First-principles data

Tl5Tm2Bi3Te10 in Cmcm / DFT-HSE06 (remark: 4f levels left out) / calculated least direct gap: 1.38 eV
Na2Mo3Te3O16 in C2 / r2SCANh / calculated least direct gap: 3.69 eV / calculated band gap with spin-orbit coupling: 3.58 eV / density: 4.80 g/cm³ / energy above competing phases: 9 meV/atom [expt.: band gap = 2.95 eV]